compound	symmetry	case	theory	remark	result	measured
trigonal ordered Al0.5Ga0.5N	P3m1	-	PET-MAD-S 1.6 (machine-learned potential)	-	volume per atom 10.9 Å³/atom	-
hexagonal FePtNi2	P-6m2	(11-20) surface plane, 3.9 Å film	SevenNet-l3i5 (machine-learned potential)	-	surface energy 1.86 J/m2	-
YSeH	P-6m2	(11-20) surface, 5.7 Å film	DFT-PBE	doubtful: it includes the strain energy of another functional's geometry	surface energy 1.11 J/m2	-
TaS2	-	Bi-for-Ta substitution in a sheet, 1 in 12	DFT-PBEsol	-	electronic DOS in a window of about ±0.4 eV centered on the Fermi energy 0.417 states/eV per atom	-
trigonal CaAl2Si2	P-3m1	neutral Al-on-Ca antisite, under +1% of biaxial strain in the (0001) plane, 30-atom cell	DFT (LDA)	-	electronic DOS in a window of about ±0.4 eV centered on the Fermi energy 0.208 states/eV per atom	-
trigonal ordered CdSe0.5Te0.5	P3m1	(11-20) surface plane, 6.7 Å film	SCAN	-	calculated bandgap 1.99 eV	-
monoclinic ordered Hf0.5Ti0.5O2	C2/m	-	DFT-PBEsol	-	a-axis length 10.77 Å; cell length b 3.885 Å; lattice parameter c 7.754 Å	-
rhombohedral Cd2NF	R-3m	(11-20) surface plane, 5.2 Å film	DFT-PBEsol	-	WF 4.70 eV	-
trigonal ordered W0.5Mo0.5STe	P3m1	neutral W-on-Mo antisite, 24-atom cell, from the pure elements	MACE-MPA-0+D3(BJ) (machine-learned potential)	-	formation enthalpy 0.33 eV	-
tetragonal Ag2NiSn	P4/nmm	-	DFT-PBEsol	-	E_form -0.06 eV per atom	-
rhombohedral BeGePAs	R3m	neutral As vacancy, 28-atom cell	DFT-PBEsol	-	electronic DOS in a window of about ±0.4 eV centered on the Fermi energy 0.137 states/eV per atom	-
monoclinic TiGeSi	C2/c	(001) surface plane, 4.3 Å film	PET-OMAD-S (machine-learned potential)	-	surface energy 1.68 J/m2	-
rhombohedral Sb2Se2Te	R3m	-	PBE+D3(BJ)	-	a-axis length 4.108 Å; lattice parameter c 28.58 Å; crystallographic density Dx 6.310 g/cm3; mean nearest-neighbour (NN) spacing 2.909 Å; average spacing between adjacent layers 9.527 Å	a = 4.112, c = 29.495 Å (diffraction)
CsCl-type CoSi	Pm-3m	(110) surface plane, 9.7 Å film	DFT-PBEsol	-	WF 4.91 eV	CoSi (P213): work function = 4.87 eV (polycrystal)
rhombohedral ordered Cd0.5Zn0.5Se	R3m	neutral Se vacancy (next to 1 Cd and 3 Zn), under +2% of biaxial strain in the (0001) plane ({111} on the underlying cubic axes), 28-atom cell, from the pure elements	PET-OMat-S (machine-learned potential)	-	formation enthalpy 2.91 eV	-
Ga4AlSb5	Imm2	-	DFT-PBE	-	a-axis length 4.399 Å; cell length b 21.96 Å; lattice parameter c 6.201 Å; crystallographic density Dx 5.071 g/cm3; mean nearest-neighbour (NN) spacing 2.688 Å; shortest interatomic distance 2.687 Å	-
diamond-cubic Ge	Fd-3m	(111) surface, 13.3 Å film, hydrogen-capped	DFT-r2SCAN	-	calculated bandgap 0.49 eV	-
rhombohedral ordered PbS0.5Se0.5	R-3m	(11-20) surface plane, 6.4 Å film	DFT (LDA)	doubtful: it includes the strain energy of another functional's geometry	surface energy 0.71 J/m2	-
monoclinic GeSi2N4	P21/m	(010) surface plane, 4.4 Å film	DFT-r2SCAN	-	E_vac − E_CBM 5.21 eV	-
orthorhombic Ni3Sb	Pmmn	(100) surface plane, 8.6 Å film	DFT-PBE	-	mean nearest-neighbour (NN) spacing 2.568 Å; height difference between the highest and lowest nuclei in the film 6.735 Å; shortest interatomic distance 2.541 Å	-
rhombohedral LaAlFe2O6	R32	-	DFT-r2SCAN	-	magnetic moment 0.98 μB/atom	-
In2GaAlAs4	Cm	(010) surface, 6.2 Å film	DFT-PBEsol	-	valence band maximum below the vacuum level 5.06 eV	-
orthorhombic ordered Hf0.6Zr0.4N	Immm	(010) surface plane, 4.5 Å film	DFT-PBEsol	-	WF 2.79 eV	-
rhombohedral ordered Hf0.2Zr0.4Ti0.4N	R3m	S-for-N substitution (next to 3 Hf and 3 Ti), 20% S	PW91	-	electronic DOS in a window of about ±0.4 eV centered on the Fermi energy 0.442 states/eV per atom	-
trigonal AgCuCl2	P3m1	(11-20) surface plane, 3.9 Å film	HSEsol	-	calculated minimum vertical band gap 2.957 eV	-
monoclinic NiZnAl2	P21/m	-	DFT-PBE	-	E_form -0.24 eV per atom	-
cubic CsI	Fm-3m	neutral I vacancy, 32-atom cell	DFT-PBEsol	-	net magnetic moment of the simulation cell (spin only) 0.999 Bohr magnetons; maximum site-projected spin moment 0.009 Bohr magnetons	-
Ga4SbP3	P-43m	-	r2SCAN0	-	calculated bandgap 1.99 eV	-
orthorhombic AlH3	Pnnm	(010) surface plane, 11.0 Å film	PBEsol+D3(BJ)	-	E_vac − E_CBM 3.52 eV	-
YSc3O6	R3	-	DFT (LDA)	-	volume per atom 11.8 Å³/atom	-
monoclinic Al3PAs2	Cm	-	DFT-r2SCAN	-	calculated maximum gap around the Fermi energy 1.756 eV; calculated HOMO-LUMO energy gap ΔEHL 1.756 eV	-
monoclinic ordered Ta0.5Nb0.5Ga3	C2/m	(010) surface plane, 5.7 Å film	PET-OMAD-S (machine-learned potential)	-	surface energy 1.59 J/m2	-